Calculations on Ga7 In1 Sb8 in P3m1 with PET-MAD-S 1.6+D3(BJ) (machine-learned potential) yield a mean atomic volume of 29.2 Å3/atom.
With DFT (LDA), we obtain for RhIr3O8 in Cmmm a lowest ω_opt(Γ) (< 0 if imaginary) of 164.2 cm^-1.
Calculations on Ag1 P2 Ta1 in R-3m with SevenNet-0 (machine-learned potential) yield a mean atomic volume of 18.1 Å3/atom.
Calculations on Ti3ReS8 in P-6m2 (at 0.5 GPa) with PBE+D3(BJ) yield a mean atomic volume of 17.8 Å3/atom.
In experiments on TaC (Fm-3m), the bulk modulus is 330 GPa (298 K, isothermal). With DFT (r2SCAN), we obtain for tantalum carbide (TaC) in P-62m a bulk modulus of 273 GPa.
Calculations on Br3 Cl3 K2 Os1 in Fmm2 with DFT-PBEsol yield a net magnetization of 0.22 μ_B/atom.
Calculations on lonsdaleite silicon (biaxially strained by +0.5% in the (10-10) plane) with DFT (LDA) yield an energy relative to the unstrained structure of 0.674 meV/atom and an avg. in-plane stress (+ = tension) of 1.101 GPa.
Calculations on O6 Sr2 Ti1 Zr1 in P4/mmm with DFT (r2SCAN) yield a mass density of 5.190 g/cm3, an average nearest-neighbor distance of 2.151 angstrom, an a-axis lattice constant of 5.688 angstrom, a c of 4.058 angstrom and an average Zr-site bond length (6 nearest neighbors) of 2.060 angstrom.
With PBE+D3, we obtain for Ag1 Cu1 In1 in Cm a DOS near EF (about ±0.4 eV) of 0.227 states/eV per atom.
Calculations on beta-quartz-type beryllium fluoride with DFT (r2SCAN) (remark: doubtful: it includes the strain energy of another functional's geometry) yield a ΔE relative to P3121 of 7.05 meV/atom.
As measured, ZrH2 (I4/mmm) has a volume of 9.13 Å³/atom (diffraction). Calculations on epsilon-zirconium dihydride in I4/mmm with DFT-PBE yield a mean atomic volume of 9.2 Å3/atom.
Calculations on cubic double perovskite Sr2AlSbO6 (under an applied pressure of 20 GPa) with PET-OMAD-S (machine-learned potential) yield a mean atomic volume of 10.7 Å3/atom.